Calculated properties

Q: What does DFT-PBEsol give for monoclinic ordered Sn0.5Si0.5O2 [C2] (at 2 gigapascals)?
A: The longest O bond length in the first coordination shell is 1.905 Å and the relative volume variation is -10.16 %.

Task: estimate the WC result for cubic ordered AlAs0.25P0.75 [P-43m].
Answer: calculated Eg^dir 1.183 eV

Q: What does SevenNet-0 (machine-learned potential) give for cubic GaWPt2 [Fm-3m]?
A: The V/N is 16.0 Å3/atom.

Q: What does SevenNet-l3i5 (machine-learned potential) give for orthorhombic KNaSbNbO6 [Pmmm]?
A: The lowest optical phonon frequency at Γ (imaginary shown as negative) is -111.9 cm-1.

Task: estimate the EAM (force field) result for δ-Al3Ni2 [P-3m1].
Answer: V/N 15.7 Å3/atom

Task: estimate the GFN1-xTB (tight binding) result for monoclinic ordered AgCl0.8Br0.2 [C2/m].
Answer: electron effective mass m* 0.61 m_0

Q: What does DFT-PBEsol give for SbAs [R3m] (+1.5% shear strain between [11-20] and [0001])?
A: The lowest optical phonon frequency at Γ (imaginary shown as negative) is 112.7 cm-1.

Task: estimate the SevenNet-0 (machine-learned potential) result for hexagonal Fe4MnV [P6_3mc].
Answer: E_f -0.05 eV per atom

Task: estimate the MEAM (force field) result for zeta-Nb4C3 (under uniaxial strain of -1.5% in the [11-20] direction) (remark: doubtful: the cells may differ in a second way, such as a distortion that only some of them made, so their differences needn't come from the stated change).
Answer: V/N 12.8 Å3/atom

Task: estimate the DFT-PBE result for Co2Cu2AlGaAs2 [Pm] (+1.2% biaxial strain in the (100) plane).
Answer: V/N 14.3 Å3/atom

Q: What does MACE-MPA-0+D3(BJ) (machine-learned potential) give for trigonal Se [P3_121] (under uniaxial strain of +1% in the [0001] direction) (remark: doubtful: it relaxed to a cell whose proportions differ from the given one's by over 8%)?
A: The strain energy per atom is 0.267 meV per atom and the uniaxial stress (tension positive) is 0.298 GPa.

Q: What does PET-OMAD-S (machine-learned potential) give for tetragonal WGeSi [I4mm] ((001)-plane biaxial strain: +1%)?
A: The V/N is 14.4 Å3/atom.

Task: estimate the DFT-PBE result for MoWAl [I4mm].
Answer: density of states N(E) averaged over approximately EF ± 0.2 eV 0.763 states/eV per atom and average electron speed at the Fermi level 3.548 10⁵ m/s

Q: What does revPBE give for AlB2-type ZrB2 [P6/mmm]?
A: The density of states N(E) averaged over approximately EF ± 0.2 eV is 0.099 states/eV per atom.

Q: What does SevenNet-0 (machine-learned potential) give for monoclinic ordered Zr0.5Ti0.5Se2 [P2_1]?
A: The V/N is 22.5 Å3/atom.
Measurements on Zr0.5Ti0.5Se2 (P2/m) find a volume of 23.13 Å³/atom (diffraction).

Q: What does PET-MAD-S 1.6 (machine-learned potential) give for Ba2MgCl4I2 [I4/mmm] (at 0.5 GPa)?
A: The V/N is 36.4 Å3/atom.